First-principles data

According to MACE-MPA-0 (machine-learned potential), CaAl2C2 (P-3m1, No. 164) (biaxially strained by -1.2% in the (0001) plane) has a mean atomic volume of 12.8 Å³ per atom.
At the PET-OMat-S+D3(BJ) (machine-learned potential) level, cubic ZnSe (+1.5% uniaxial strain parallel to [110]) shows a mean atomic volume of 22.8 Å³ per atom. As measured, unstrained ZnSe (F-43m) has a volume of 22.76 Å³/atom (diffraction).
At the mBEEF level, Ag5Zn (P-6m2, No. 187) shows a mean atomic volume of 17.0 Å³ per atom.
At the PET-OMAD-S (machine-learned potential) level, InGa2Al3P6 (P-4m2, No. 115) (pressure: 1 GPa) shows a mean atomic volume of 20.8 Å³ per atom.
According to SG4, Pt7Cu (Fm-3m, No. 225) has a mean atomic volume of 14.6 Å³ per atom. In experiments on it, the volume is 14.77 Å³/atom (diffraction).
According to HISS, CaCo2SiGa (I4mm, No. 107) has a mean atomic volume of 15.5 Å³ per atom.
At the PBEsol level, YSc2GaN4 (Cmmm) (-1.6% biaxial strain in the (001) plane) shows a mean atomic volume of 11.3 Å³ per atom.
According to WC, La2InSi (P4/mmm) has a mean atomic volume of 27.0 Å³ per atom.
At the HSE12s+SOC level, TaSi2 (Cmcm) shows a mean atomic volume of 14.8 Å³ per atom. In the lab, TaSi2 (P6422) shows a volume of 14.47 Å³/atom (diffraction).
According to r²SCAN, Ru2Si (Fm-3m, No. 225) (pressure: 4 GPa) has a mean atomic volume of 14.3 Å³ per atom.
At the r2SCAN+SOC level, Hf2AlC MAX phase (P63/mmc, No. 194) shows a mean atomic volume of 16.5 Å³ per atom.
At the r²SCAN level, Sc2InAlN4 (Pm, No. 6) (+2% uniaxial strain parallel to [010]) shows a mean atomic volume of 13.5 Å³ per atom.
According to PBEsol, SrAgIBr5 (P1, No. 1) has a mean atomic volume of 36.5 Å³ per atom.
According to HSE06, Fr2CsAgF6 (Fm-3m, No. 225) has a mean atomic volume of 23.1 Å³ per atom.
According to optPBE-vdW, AgCuHgSnTe4 (I-4, No. 82) (pressure: 4 GPa) has a mean atomic volume of 30.9 Å³ per atom.
According to r²SCAN, Hg4STe3 (C2/m, No. 12) has a mean atomic volume of 26.6 Å³ per atom.